Computed values

* tetragonal HfSiS (P4/nmm): r2SCAN+rVV10 formation energy -1.3 eV per atom
* Al35MoN36 (Cm): HSEsol density 3.44 g/cm³, energy above competing phases 51 meV/atom
* two-layer pseudowollastonite (calcium metasilicate): DFT-HSE06 calculated band gap 6.6 eV
* cubic VPd3 (Pm-3m): DFT-r2SCAN shear modulus 82 GPa, Young's modulus 214 GPa; vs measured: VPd3 (I4/mmm): shear modulus = 75.5 GPa (ultrasonic sound velocities at 10 MHz)
* monoclinic Pd4Ag3 (C2/m): DFT-r2SCAN density 11.21 g/cm³, energy above competing phases 4 meV/atom, cohesive energy 3.63 eV/atom, states at Fermi level 0.67 per eV per atom
* tetragonal NdNi2Sn2 (1 0 2) (P4/nmm), spin-unpolarized: DFT-r2SCAN work function 4.1 eV
* tetragonal Ag2InBSe4 (I-4): HSE06 with spin-orbit coupling excess of the least direct gap over the band gap by HSE06 with spin-orbit coupling 0.05 eV, narrowing of HSE06's band gap by spin-orbit coupling 0.01 eV
* ThCr2Si2-type LaCo2Si2 (I4/mmm), (001) surface: DFT-r2SCAN adsorption energy of H2O by r2SCAN -0.80 eV, adsorption energy of NH3 by r2SCAN -0.61 eV, adsorption energy of H2O less that of NH3 by r2SCAN -0.193 eV
* rock-salt strontium sulfide, spin-unpolarized: DFT-r2SCAN volume 28 Å³ per atom; vs measured: SrS (Fm-3m): volume = 27.26 Å³/atom (diffraction)
* tetragonal Nb2W3Mo2 (I4/mmm): DFT-r2SCAN shear modulus 112 GPa, Young's modulus 294 GPa
* orthorhombic Sc2HfN3 (Immm): DFT-r2SCAN shear modulus 184 GPa, Young's modulus 439 GPa
* monoclinic SrCa4O5 (C2/m), neutral O monovacancy, O-rich conditions: DFT-r2SCAN formation energy 7.2 eV
* Pt2Ge3 (Pnma), interstitial P: DFT-r2SCAN (remark: with the framework broken) binding energy of one added P atom -1.63 eV
* stannite CuZn2InSe4: r2SCANh calculated least direct gap 1.38 eV, density 5.50 g/cm³, energy above competing phases 5 meV/atom
* rhombohedral TmBiTe3 (R3m): HSE06+D3 formation energy -0.9 eV per atom
* Ca2CoWO6 (P21/c): r2SCAN+U shear modulus 72 GPa, Young's modulus 187 GPa
* orthorhombic BiSbSe3: r2SCAN+rVV10 energy of the cheapest swap of two unlike atoms 0.01 eV
* tetragonal ZnNi2O4 (1 1 0) (I41/a): DFT-r2SCAN ionization energy 5.3 eV
* triclinic Ga11CrSe30 (P1): r2SCAN+rVV10 density 5.04 g/cm³, energy above competing phases 45 meV/atom, cohesive energy 3.27 eV/atom
* triclinic Ca8Ge7SbO24 (P-1): r2SCANh magnetic moment 0.0 μB per atom
* monoclinic silver indium molybdate (AgInMo2O8) (P2/c), (1 1 0) surface plane: DFT-r2SCAN surface energy 0.5 J/m²
* red lead (Pb3O4): r2SCAN+rVV10 magnetic moment 0.0 μB per atom
* tetragonal NaInTe2 (I4/mcm): DD-r2SCANH with spin-orbit coupling excess of the least direct gap over the band gap by DD-r2SCANH 0.27 eV
* hexagonal Hf3Cu4Si2 (10-10) (P-62m): DFT-r2SCAN surface energy 2.3 J/m²